Computed values

CuAlSSe [I212121] / MACE-MPA-0 (machine-learned potential) / cell volume per atom 20.5 Å³/atom
SrYSi2 [Amm2] / PET-OMAD-S (machine-learned potential) / cell volume per atom 23.6 Å³/atom
CuIr [P4mm, tetragonal] / PET-OMat-S (machine-learned potential) / cell volume per atom 13.3 Å³/atom
Sn2AlCuO6 [R3, rhombohedral], under 16 GPa / DFT-LDA / cell volume per atom 9.8 Å³/atom
MgCaS2 [P4/mmm, tetragonal], +1.2% (001) biaxial strain / PET-MAD-S 1.6 (machine-learned potential) / cell volume per atom 21.0 Å³/atom
PtCu2Ni [P4/mmm, tetragonal] / r²SCAN-L / cell volume per atom 12.5 Å³/atom
KHSe [R3m, rhombohedral] / MACE-MPA-0 (machine-learned potential) / cell volume per atom 25.8 Å³/atom
BeZn3SeTe3 [Pmm2] / r2SCAN meta-GGA / cell volume per atom 25.5 Å³/atom
PtAu5 [Cmmm] / EAM (force field) / cell volume per atom 16.6 Å³/atom
Pb5SnPt6 [R32, rhombohedral] / rev-vdW-DF2 / cell volume per atom 22.9 Å³/atom
Al4InP5 [Imm2, orthorhombic] / DFT (PBEsol) / cell volume per atom 21.3 Å³/atom
α-Sn [Fd-3m], -1% biaxial strain in the (110) plane / mBEEF / cell volume per atom 34.7 Å³/atom [observed: unstrained Sn (Fd-3m): volume 34.19 Å³/atom (diffraction)]
WSr2O5 [C2/c, monoclinic], -1.2% (001) biaxial strain / DFT (PBEsol) / cell volume per atom 14.2 Å³/atom
ceria (CeO2) [Fm-3m], -0.75% uniaxial strain along [001] / SOGGA / cell volume per atom 12.9 Å³/atom [observed: unstrained CeO2 (Fm-3m): volume 13.19 Å³/atom (295 K, diffraction)]
AlCa3O [Pm-3m, cubic] / DFT-LDA / cell volume per atom 21.1 Å³/atom
Hg4Mg2Se5S [Cm, monoclinic], -0.75% (100) biaxial strain / HSE06 hybrid DFT / cell volume per atom 27.5 Å³/atom
BaPt2Zn2 [I4/mmm] / AM05 / cell volume per atom 20.4 Å³/atom
Hf2N2AtBr [C2/c, monoclinic] / HSE06+D3(BJ) / cell volume per atom 22.6 Å³/atom
ZnAuPd [I4mm, tetragonal], +0.75% (001) biaxial strain / DFT (PBEsol) / cell volume per atom 14.9 Å³/atom
NiRhRu2 [P2/m, monoclinic] / optB86b-vdW / cell volume per atom 13.0 Å³/atom
CuScTe2 [P-421m, tetragonal] / r²SCAN+D3(BJ) / cell volume per atom 24.6 Å³/atom
RbAlBiH [P3m1] / HSE06 hybrid DFT / cell volume per atom 28.3 Å³/atom
BiAlO4 [P3121, trigonal] / r²SCAN+D4 / cell volume per atom 14.8 Å³/atom
ZrRuZn [P-62m] / DFT (PBEsol) / cell volume per atom 16.2 Å³/atom